Calculated properties

PBE+U gives Cs₂AgNi₃F₁₂ (R3̄m, #166) a volume per atom of 16.1 Å^3/atom.
DFT (PBEsol) gives ZnGeN2 (R3m) a volume per atom of 11.5 Å^3/atom. Experiment gives ZnGeN2 (Pna21) a volume of 11.40 Å³/atom (diffraction).
PET-OMAD-S (machine-learned potential) predicts that Pb₂CGe (R3m, #160) has a volume per atom of 24.6 Å^3/atom.
DFT (PBEsol) gives ordered LiTa₀.₅Nb₀.₅O₃ (R3, #146) (at 4.5 GPa) a volume per atom of 10.2 Å^3/atom.
SevenNet-0 (machine-learned potential) gives IrPt₂NiSi₄ (Pm, #6) (-0.5% biaxial strain parallel to (010)) a volume per atom of 14.4 Å^3/atom.
DFT-LDA gives KSbS₂ (R3̄m, #166) a volume per atom of 24.6 Å^3/atom.
EAM (force field) gives Zr₄Al₃ (P6/mmm, #191) (remark: doubtful: it relaxed to a cell whose proportions differ from the given one's by over 8%) a volume per atom of 20.5 Å^3/atom.
DFT (PBE) predicts that K₆ZnSe₄ (P6₃mc, #186) (+0.75% biaxial strain parallel to (0001)) has a volume per atom of 33.6 Å^3/atom.
DFT (PBE) predicts that ordered Ba₀.₅Sr₀.₅Al₄ (Cmmm, #65) (-0.8% axial strain in the [100] direction) has a volume per atom of 22.9 Å^3/atom.
PBE+U predicts that Ni2In2O5 (Cmc21) has a volume per atom of 13.2 Å^3/atom.
PET-OMat-S (machine-learned potential) gives ordered AlAs₀.₅Sb₀.₅ (P3m1, #156) (-3% biaxial strain parallel to (0001)) a volume per atom of 25.6 Å^3/atom.
MACE-MPA-0 (machine-learned potential) gives WGe (P213) a volume per atom of 15.6 Å^3/atom.
MACE-MPA-0 (machine-learned potential) predicts that La₂NiSnO₆ (P2₁/c, #14) (+0.5% biaxial strain parallel to (001)) has a volume per atom of 13.3 Å^3/atom.
rigid-ion Morse (force field) predicts that Sr₂ZrO₄ (Pbam, #55) (-1% biaxial strain parallel to (010)) has a volume per atom of 15.3 Å^3/atom.
rev-vdW-DF2 predicts that VMoSe₄ (P6̄m2, #187) has a volume per atom of 20.3 Å^3/atom.
DFT (PBEsol) gives PbGeSSe (Pmc2₁, #26) a volume per atom of 23.5 Å^3/atom.
GFN1-xTB (tight binding) predicts that Ga6P5As (P3m1) (-1% biaxial strain in the (0001) plane) has a volume per atom of 22.4 Å^3/atom.
DFT-LDA gives ordered GaP₀.₅As₀.₅ (P3m1, #156) a volume per atom of 20.8 Å^3/atom.
PBE+D3(BJ) predicts that wurtzite ZnO (P63mc) has a volume per atom of 12.1 Å^3/atom. When it is measured, the volume is 11.90 Å³/atom (298 K, diffraction).
DFT (PBE) predicts that cubic TaC (-2% axial strain in the [111] direction) has a volume per atom of 11.1 Å^3/atom. In experiments on unstrained TaC (Fm-3m), the volume is 11.04 Å³/atom (diffraction).
PET-OMat-S (machine-learned potential) gives D022 VNi₃ (-0.5% axial strain in the [001] direction) a volume per atom of 11.1 Å^3/atom. Experimentally, unstrained VNi3 (I4/mmm) has a volume of 11.14 Å³/atom (diffraction).
DFT (PBE) predicts that Au (Fm-3m) has a volume per atom of 17.9 Å^3/atom. In the lab, it shows a volume of 16.88 Å³/atom (293 K, diffraction).
r2SCAN meta-GGA gives RbAgI₂ (P3̄m1, #164) (at 1 GPa) a volume per atom of 36.1 Å^3/atom.
DFT (PBE) predicts that GaScO₃ (R3c, #161) has a volume per atom of 11.0 Å^3/atom.
GFN1-xTB (tight binding) gives HfSi₅N₈ (R3̄m, #166) a volume per atom of 9.4 Å^3/atom.
MACE-MPA-0 (machine-learned potential) predicts that Cu₂NiO₄ (Imma, #74) (-0.5% biaxial strain parallel to (001)) (remark: doubtful: it relaxed to a cell whose proportions differ from the given one's by over 8%) has a volume per atom of 10.1 Å^3/atom.
DFT (PBE) gives wurtzite MgTe (P6₃mc, #186) (-2% biaxial strain parallel to (112̄0)) a volume per atom of 33.8 Å^3/atom. As measured, unstrained MgTe (P63mc) has a volume of 33.00 Å³/atom (diffraction).
MACE-MPA-0 (machine-learned potential) predicts that HfMoSe₂Te₂ (P2/m, #10) has a volume per atom of 25.9 Å^3/atom.
MACE-MPA-0 (machine-learned potential) predicts that ScInGa2O6 (P-3m1) has a volume per atom of 11.7 Å^3/atom.
r2SCAN meta-GGA gives Nb₂CAs MAX phase (P6₃/mmc, #194) a volume per atom of 14.4 Å^3/atom.
PET-OMAD-S (machine-learned potential) predicts that SnIn₂S₂Te₂ (I4̄m2, #119) has a volume per atom of 26.6 Å^3/atom.
MACE-MPA-0 (machine-learned potential) predicts that CeNiSn (Pnma) has a volume per atom of 21.4 Å^3/atom. In the lab, it shows a volume of 21.77 Å³/atom (diffraction).